Simulation summary

RbKNaTiOF5 (space group Imm2) | DFT-PBEsol | bulk modulus 44 GPa
Ga2Al2BP5 (space group R3m), biaxially strained by +1.5% in the (10-10) plane, cell otherwise fixed | DFT-PBEsol | lowest optical phonon at the zone centre (negative if imaginary) 65.57 cm⁻¹
GeC (space group P42/mnm) | PBEsol+D3(BJ) | volume 12.5 Å³/atom
RbHgBiBr3Cl3 (space group P1) | PBEsol+D3(BJ) (remark: doubtful: it includes the strain energy of another functional's geometry) | formation energy -1.14 eV/atom
Nb3WAl2 (space group P4/mmm) | r2SCAN-L | density of states within about 0.4 eV of the Fermi level 0.739 states/eV per atom
rock salt ScS, +3.6% [110] uniaxial strain | HSEsol | computed band gap 0.00 eV [experimental value: unstrained ScS (Fm-3m): band gap 0 eV (a metal, no gap)]
double perovskite Ba2CdWO6 | BEEF-vdW (remark: without LO-TO splitting) | highest zone-center phonon 801 cm-1 [experimental value: highest zone-centre phonon 845 cm⁻¹ (powder, Raman)]
NbOsAs (space group F-43m) | DFT-PBEsol | volume 17.6 Å³/atom
B2NP (space group Pmn21), at p = 6 GPa | PBE0 | computed band gap 1.89 eV
TaMoAs2 (space group Imm2), biaxial ε∥ = -1%, (100) plane | rSCAN | computed band gap 0.00 eV
ordered W0.5Mo0.5S2 (space group Cm) | HSE06+D3(BJ) | volume 16.7 Å³/atom
ordered Cd0.5Hg0.5Se0.5S0.5 (space group Cc) | DFT-PBEsol | formation energy -0.40 eV/atom
In2Ga2S3Se (space group Cm) | LDA (VWN) | computed smallest direct gap 0.756 eV
Sc3Ga2Al2N7 (space group R-3m) | LAK | computed smallest direct gap 1.702 eV
ordered In0.5Al0.5BP2 (space group Pmm2) | evGW0@PBEsol | computed smallest direct gap 1.151 eV
CdGa2O4 (space group Fd-3m), in the unit cell of ZnGa2O4 | DFT-PBEsol | computed band gap 2.26 eV [experimental value: unstrained CdGa2O4 (Fd-3m): band gap 3.5 eV (powder, diffuse reflectance)]